First-principles data

## NaI in Fm-3m, cubic
RPBE results
remark: doubtful: the reference from which the result counts may be unsound
E$_{f}$: -1.45 eV/atom
expt.: formation enthalpy = -287.8 kJ/mol (298 K)

## InGaO$_{3}$ in R32, rhombohedral
DFT-LDA results
E$_{f}$: -1.93 eV/atom

## SrSn2 in P4332
PET-MAD-S 1.6 (machine-learned potential) results
E$_{f}$: -0.43 eV/atom

## In$_{4}$Se$_{3}$S in P3m1, trigonal
PET-MAD-S 1.6+D3(BJ) (machine-learned potential) results
E$_{f}$: -0.69 eV/atom

## BiFePbO$_{5}$ in C2/m, monoclinic
PBE+U results
E$_{f}$: -1.40 eV/atom

## MgGeO$_{3}$ in R32, rhombohedral
GGA-PBE results
E$_{f}$: -2.08 eV/atom
expt.: MgGeO3 (phase not stated): formation enthalpy = -1208.3 kJ/mol (298 K)

## HfSSe in P3m1, P3m1 order with 25% unlike pairs
PET-MAD-S 1.6+D3(BJ) (machine-learned potential) results
E$_{f}$: -1.72 eV/atom

## Mg$_{3}$ZnS$_{4}$ in C2/m, monoclinic
PBEsol+D3(BJ) results
remark: doubtful: it includes the strain energy of another functional's geometry
E$_{f}$: -1.38 eV/atom

## GeSb2SeTe3, sheet
PET-MAD-S 1.6 (machine-learned potential) results
E$_{f}$: -0.13 eV/atom

## PbSi$_{6}$C$_{4}$Ge$_{3}$ in R3m, rhombohedral
PET-OMAD-S (machine-learned potential) results
E$_{f}$: 0.15 eV/atom

## WMo$_{5}$N$_{6}$ in C2/m, monoclinic
PET-OMAD-S (machine-learned potential) results
E$_{f}$: -0.59 eV/atom

## BiAl3O6 in Cm
MACE-MPA-0+D3(BJ) (machine-learned potential) results
E$_{f}$: -2.54 eV/atom

## L21 Ni$_{2}$MnIn
GGA-PBE results
E$_{f}$: -0.10 eV/atom
expt.: formation enthalpy = -97.99 kJ/mol (298 K, direct reaction calorimetry)

## Mg$_{4}$SSe$_{3}$ in Pm, monoclinic
r²SCAN results
remark: doubtful: it includes the strain energy of another functional's geometry
E$_{f}$: -1.52 eV/atom

## Cd$_{2}$Ge in Fm-3m, cubic
DFT-LDA results
E$_{f}$: 0.11 eV/atom

## NbWSe4 in P-3m1
rev-vdW-DF2 results
E$_{f}$: -0.70 eV/atom

## Ca$_{2}$MnGe$_{3}$ in Pnnm, orthorhombic
GGA-PBE results
E$_{f}$: -0.42 eV/atom

## Sr$_{2}$HfPbO$_{6}$ in Fm-3m, cubic
r²SCAN results
E$_{f}$: -2.79 eV/atom

## TiFe2C in Fm-3m
r²SCAN results
remark: doubtful: it includes the strain energy of another functional's geometry
E$_{f}$: 0.67 eV/atom

## NiGaSn in I4mm
GGA-PBEsol results
E$_{f}$: -0.07 eV/atom

## ZnHgS$_{2}$ in P-4m2, tetragonal
PBE+D4 results
E$_{f}$: -0.57 eV/atom

## AgCuIn in P3m1, trigonal
GGA-PBE results
E$_{f}$: 0.08 eV/atom

## Ga5BAs6 in P3m1
DFT-LDA results
E$_{f}$: -0.18 eV/atom

## LiNbO$_{3}$ in P4/mbm, tetragonal
GGA-PBE results
E$_{f}$: -2.51 eV/atom
expt.: LiNbO3 (hexagonal, R3c): formation enthalpy = -1365.2 kJ/mol (298 K)

## ScSbS$_{3}$ in C2/m, monoclinic
PBE+D3(BJ) results
E$_{f}$: -1.08 eV/atom

## cubic La$_{2}$O$_{3}$ in Ia-3, cubic
r²SCAN results
E$_{f}$: -3.76 eV/atom
expt.: La2O3 (A-type, P-3m1): formation enthalpy = -1793.7 kJ/mol (298 K)

## 57R-SiC in R3m
GGA-PBE results
remark: doubtful: it includes the strain energy of another functional's geometry
E$_{f}$: -0.24 eV/atom
expt.: SiC (phase not stated): formation enthalpy = -65.3 kJ/mol (298 K)

## BaZn$_{2}$F$_{6}$ in P-3m1, trigonal
PET-MAD-S 1.6+D3(BJ) (machine-learned potential) results
E$_{f}$: -2.99 eV/atom

## Au$_{4}$PbGeP$_{4}$ in Amm2, orthorhombic
GGA-PBE results
E$_{f}$: -0.10 eV/atom

## Ag$_{5}$CuSn$_{2}$ in Pmm2, orthorhombic
PET-OMAD-S (machine-learned potential) results
E$_{f}$: -0.01 eV/atom

## NbMoV$_{2}$O$_{8}$ in Pmmm, orthorhombic
GGA-PBE results
E$_{f}$: -2.28 eV/atom

## Hf$_{4}$ZrN$_{5}$ in I4/m, tetragonal
PET-OMAD-S (machine-learned potential) results
E$_{f}$: -1.95 eV/atom